crystal	space group	theory	average volume per atom [Å^3/atom]	experiment
cesium silver indium chloride double perovskite	Fm-3m	DFT-PBEsol	27.9	volume = 28.68 Å³/atom (213 K, diffraction)
ZrHfO4	Cmmm	DFT (LDA)	12.3	-
RuRhAl2	P4/mmm	PET-OMat-S (machine-learned potential)	13.5	-
rutile TiO2	P42/mnm	DFT-PBE	10.6	volume = 10.41 Å³/atom (diffraction)
ZrTi3N4	C2/m	MACE-MPA-0 (machine-learned potential)	10.3	-
ordered In<sub>0.5</sub>Ga<sub>0.25</sub>Sc<sub>0.125</sub>Al<sub>0.125</sub>N	C2	PET-MAD-S 1.6 (machine-learned potential)	13.6	-
Ti<sub>3</sub>Co<sub>3</sub>Si<sub>2</sub>Ge	P-6	DFT-PBE	13.2	-
Rb<sub>2</sub>KAsClF<sub>5</sub>	I4mm	DFT-r2SCAN	25.7	-
YScO<sub>3</sub> (yttrium scandate)	P2<sub>1</sub>/m	WC	12.4	-
YPdGe	F-43m	PET-MAD-S 1.6 (machine-learned potential)	21.8	-
MgCdZnO<sub>3</sub>	Cmc2<sub>1</sub>	DFT-PBE	13.6	-
CdSnO3	Pnma	DFT-PBEsol	12.1	-
spinel magnesium indium oxide	-	AM05	13.2	-
ZrS3	P21/m	PET-MAD-S 1.6+D3(BJ) (machine-learned potential)	20.8	-
Cu2InAlO4	P-3m1	DFT-PBEsol	11.7	-
ZrSi3O8	Fmm2	SevenNet-l3i5 (machine-learned potential)	21.0	-
Pd<sub>2</sub>PtAu<sub>2</sub>Ag	Amm2	DFT-PBEsol	15.7	-
Cs<sub>3</sub>Rb<sub>2</sub>Ca<sub>2</sub>As<sub>3</sub>	Imm2	AM05	37.9	-
V6Bi3Sb	R3m	DFT (LDA)	17.8	-
ordered K<sub>0.25</sub>Na<sub>0.75</sub>Au<sub>2</sub>	P3m1	DFT-PBE	21.7	-
HfMoN2	P-6m2	DFT-PBE	12.7	-
HfNbW2O8	Pmmm	DFT-PBEsol	11.6	-
ordered Hf<sub>0.25</sub>Zr<sub>0.75</sub>O<sub>2</sub>	I-42m	DFT-PBEsol	11.0	-
ordered Sn<sub>0.25</sub>Si<sub>0.75</sub>	I-42d	DFT-PBE	18.6	-
Sb2Te3	R-3m	CHGNet 0.3.0+D3(BJ) (machine-learned potential)	31.6	volume = 31.24 Å³/atom (diffraction)
wurtzite InP	P63mc	DFT-PBE	26.3	InP (F-43m): volume = 25.41 Å³/atom (diffraction)
K3Cl2Br	Immm	SevenNet-l3i5 (machine-learned potential)	34.3	-
ordered Sn<sub>0.5</sub>Ge<sub>0.5</sub>Sb<sub>2</sub>Te<sub>4</sub>	Cm	PET-OMat-S+D3(BJ) (machine-learned potential)	31.0	-
Ga3AlN4	Pmc21	GFN1-xTB (tight binding)	12.8	-
BaSr<sub>4</sub>Ta<sub>2</sub>Nb<sub>2</sub>O<sub>15</sub>	P3m1	SevenNet-l3i5+D3(BJ) (machine-learned potential)	13.8	-
white tin (tin)	-	DFT-PBEsol	26.9	volume = 27.05 Å³/atom (diffraction)
WMo<sub>5</sub>	P2/m	DFT-PBEsol	15.4	-